Volume, by material and method

LiIO4 (P21/c). Calculations give 14.41 Å³/atom with DFT-r2SCAN. Experiment gives 14.40 Å³/atom (diffraction).

Ca3Zn3Te2O12 garnet. Calculations give 12.5 Å³/atom with DFT-HSE06, 12.43 Å³/atom with DFT-r2SCAN and 12.29 Å³/atom with r2SCAN+rVV10. In the lab it is 12.60 Å³/atom (diffraction).

SmGaSb2 (C2221). Calculations give 26.62 Å³/atom with the learned potential PET-OMat, at its own relaxed structure and not DFT's, 25.81 Å³/atom with r2SCAN+rVV10 and 26.25 Å³/atom with DFT-r2SCAN. In the lab it is 25.77 Å³/atom (295 K, diffraction).

C2H5N4O3PZn (C2/c). Calculations give 10.56 Å³/atom with r2SCAN+rVV10. Experiment gives 11.26 Å³/atom (298 K, diffraction).

SbS24I3 (R3m). Calculations give 28.21 Å³/atom with r2SCAN+D4 and 27.54 Å³/atom with r2SCAN+rVV10. In the lab it is 28.12 Å³/atom (diffraction).

C10H8ClN3 (P-1). Calculations give 10.08 Å³/atom with rVV10, 10.06 Å³/atom with r2SCAN+D3(BJ) and 9.25 Å³/atom with DFT (LDA). Measurements give 10.36 Å³/atom (100 K, diffraction).

Mg(H2PO2)2·6H2O (P42/nmc). Calculations give 9.1 Å³/atom with r2SCAN+rVV10. In the lab it is 9.40 Å³/atom (295 K, diffraction).

cubic spinel CdCr2O4. Calculations give 11.4 Å³/atom with DFT-r2SCAN, 11.35 Å³/atom with PBE0 and 11.65 Å³/atom with DFT-PBE. Measurements give 11.34 Å³/atom (diffraction).

Ba21Al40 (P31m). Calculations give 27.61 Å³/atom with DFT-r2SCAN. Experiment gives 27.28 Å³/atom (293 K, diffraction).

NaB(OH)4 (P21/c). Calculations give 8.39 Å³/atom with r2SCAN+rVV10, 8.562 Å³/atom with PBE+D3(BJ) and 8.197 Å³/atom with PET-OMAD-S+D3(BJ) (machine-learned potential). In the lab it is 8.88 Å³/atom (diffraction).

C5H6Cl3GeN (P21/c). Calculations give 13.8 Å³/atom with r2SCAN+rVV10. Experiment gives 14.31 Å³/atom (143 K, diffraction).

C2H8I2N4S2 (C2/c). Calculations give 13.92 Å³/atom with r2SCAN+rVV10. Measurements give 14.51 Å³/atom (diffraction).